Simulation summary

r2SCAN+rVV10 gives Sn2IrO6 [Pmn21] a theoretical band-gap energy of 0.00 eV.

HSEsol predicts that defect chalcopyrite CdGa2Te4 [I-4] has a theoretical band-gap energy of 1.95 eV.

r2SCAN+rVV10 predicts that Li5AgHg3Sb4 [P-42m] has a theoretical band-gap energy of 0.00 eV.

HSE06 gives silver tungstate [P1] a theoretical band-gap energy of 3.04 eV. Experimentally, Ag2WO4 (Fd-3m) has a band gap of 3.21 eV (powder, diffuse reflectance).

r2SCAN predicts that ZrFe3Co8Al4 [P4/mmm] has a theoretical band-gap energy of 0.00 eV.

HSE06 predicts that CaB2H8 [C222] has a theoretical band-gap energy of 1.49 eV.

r2SCAN predicts that ordered Ba1.5Ca0.5SiO4 [P-3m1] has a theoretical band-gap energy of 5.48 eV.

r2SCAN+U gives Ni2In2O5 [P-3m1] a theoretical band-gap energy of 2.42 eV.

r2SCANh predicts that CsBi2CuS4 [Cmc2_1] has a theoretical band-gap energy of 1.27 eV.

r2SCAN+rVV10 gives PdC [P-3] a theoretical band-gap energy of 0.00 eV.

r2SCAN gives Y2Si3 [Pnma] a theoretical band-gap energy of 0.00 eV.

r2SCAN+rVV10 gives BiNiO2F [Imma] a theoretical band-gap energy of 1.77 eV.

r2SCAN predicts that CoNi4Be5 [R-3m] has a theoretical band-gap energy of 0.00 eV.

r2SCAN+rVV10 gives CdIn2SnSb4 [P222_1] a theoretical band-gap energy of 0.00 eV.

r2SCAN+U predicts that Cu10Fe2Sc11ZrO25N [Pm] has a theoretical band-gap energy of 1.62 eV.

r2SCAN gives CoNiAs [Cmcm] a theoretical band-gap energy of 0.00 eV.